{"formula": "Ge2InSbTe5", "sg": "Cm, no. 8", "xc": "DFT-PBEsol", "heat of formation [eV atom⁻¹]": -0.1}
{"formula": "Ba6SiN2Te", "sg": "P-6m2", "xc": "DFT-PBE", "heat of formation [eV atom⁻¹]": -0.7}
{"formula": "B2 MnHg", "xc": "DFT-PBE", "remark": "not the ground state; doubtful: it includes the strain energy of another functional's geometry", "heat of formation [eV atom⁻¹]": 0.3, "experimental value": "formation enthalpy -0.0217 eV/atom"}
{"formula": "In8P3As5", "sg": "Pm, no. 6", "case": "33% unlike-species pairs, Pm ordering", "xc": "DFT-PBEsol", "heat of formation [eV atom⁻¹]": -0.2}
{"formula": "Nb2MnCo3", "sg": "P63/mmc, no. 194", "xc": "DFT (r2SCAN)", "heat of formation [eV atom⁻¹]": -0.1}
{"formula": "CdMg3S4", "sg": "P3m1, no. 156", "xc": "DFT-PBE", "heat of formation [eV atom⁻¹]": -1.2}
{"formula": "PbGeSe3", "sg": "Cm, no. 8", "xc": "DFT (LDA)", "heat of formation [eV atom⁻¹]": -0.2}
{"formula": "TaVN2", "sg": "Imm2, no. 44", "xc": "DFT-PBEsol", "heat of formation [eV atom⁻¹]": -1.4}
{"formula": "TaW2N3", "sg": "R32, no. 155", "xc": "DFT-PBEsol", "heat of formation [eV atom⁻¹]": -0.6}
{"formula": "NbTi2Si6", "sg": "C222", "xc": "DFT-PBE", "heat of formation [eV atom⁻¹]": -0.6}
{"formula": "In2Ga2P3Sb", "sg": "Pm, no. 6", "xc": "PET-MAD-S 1.6 (machine-learned potential)", "heat of formation [eV atom⁻¹]": -0.3}
{"formula": "Ba2SnPbO6", "sg": "P4/mmm", "xc": "SevenNet-0 (machine-learned potential)", "heat of formation [eV atom⁻¹]": -2.0}
{"formula": "SnSi3Ge4", "sg": "Pmm2", "xc": "DFT-PBEsol", "heat of formation [eV atom⁻¹]": 0.0}
{"formula": "Ga2BiAlO6", "sg": "Cm, no. 8", "xc": "SevenNet-0 (machine-learned potential)", "heat of formation [eV atom⁻¹]": -1.9}
{"formula": "VMoB4", "sg": "Pmmm, no. 47", "xc": "DFT-PBE", "remark": "doubtful: it includes the strain energy of another functional's geometry", "heat of formation [eV atom⁻¹]": -0.5}
{"formula": "LiSbS2", "sg": "C2/c, no. 15", "xc": "DFT-PBEsol", "heat of formation [eV atom⁻¹]": -0.7}
{"formula": "Zn4SSeTe2", "sg": "P3m1, no. 156", "xc": "DFT-PBE", "heat of formation [eV atom⁻¹]": -0.6}
{"formula": "W3Mo5N8", "sg": "Pmm2, no. 25", "case": "56% unlike-species pairs, Pmm2 ordering", "xc": "DFT-PBEsol", "remark": "doubtful: it includes the strain energy of another functional's geometry", "heat of formation [eV atom⁻¹]": -0.6}
{"formula": "Hg3PO4Cl", "sg": "P213, no. 198", "xc": "DFT-PBEsol", "heat of formation [eV atom⁻¹]": -1.2}
{"formula": "Li3In2CoO6", "sg": "C2/m, no. 12", "xc": "DFT-PBEsol", "heat of formation [eV atom⁻¹]": -1.7}
{"formula": "normal spinel MgGa2O4", "xc": "DFT-PBE", "heat of formation [eV atom⁻¹]": -2.1}
{"formula": "CoTiSn", "sg": "P63/mmc, no. 194", "xc": "DFT-PBEsol", "remark": "doubtful: it includes the strain energy of another functional's geometry", "heat of formation [eV atom⁻¹]": -0.4}
{"formula": "Ba2CaTi3O9", "sg": "P4/mmm", "xc": "MACE-MPA-0 (machine-learned potential)", "heat of formation [eV atom⁻¹]": -3.2}
{"formula": "SnZnSe2", "sg": "P-6m2, no. 187", "xc": "rev-vdW-DF2", "heat of formation [eV atom⁻¹]": -0.3}
{"formula": "AgBiS2", "sg": "R-3m, no. 166", "xc": "MACE-MPA-0 (machine-learned potential)", "heat of formation [eV atom⁻¹]": -0.2, "experimental value": "AgBiS2 (phase not stated): formation enthalpy -118.6 kJ/mol (298 K, EMF)"}
{"formula": "Cs4BiTaBr12", "sg": "P-3m1, no. 164", "xc": "DFT-PBE", "heat of formation [eV atom⁻¹]": -1.4}
{"formula": "GeSi11", "sg": "Cm, no. 8", "xc": "DFT-PBE", "heat of formation [eV atom⁻¹]": 0.0}
{"formula": "Ga3In3As2Sb4", "sg": "Cm, no. 8", "xc": "DFT-PBEsol", "heat of formation [eV atom⁻¹]": -0.1}
{"formula": "Ag3Cu2NiSn2", "sg": "Pm, no. 6", "xc": "DFT-PBE", "remark": "doubtful: it includes the strain energy of another functional's geometry", "heat of formation [eV atom⁻¹]": 0.1}
{"formula": "MgAg2SiSe4", "sg": "I-4, no. 82", "xc": "DFT-PBEsol", "heat of formation [eV atom⁻¹]": -0.5}
{"formula": "Sr5Si3", "sg": "I4/mcm, no. 140", "xc": "PET-OMat-S (machine-learned potential)", "heat of formation [eV atom⁻¹]": -0.4, "experimental value": "formation enthalpy -350 kJ/mol (powder, 298 K, Knudsen effusion mass spectrometry and weight loss)"}
{"formula": "Pb2HfSnO6", "sg": "Amm2", "xc": "SevenNet-0 (machine-learned potential)", "heat of formation [eV atom⁻¹]": -2.0}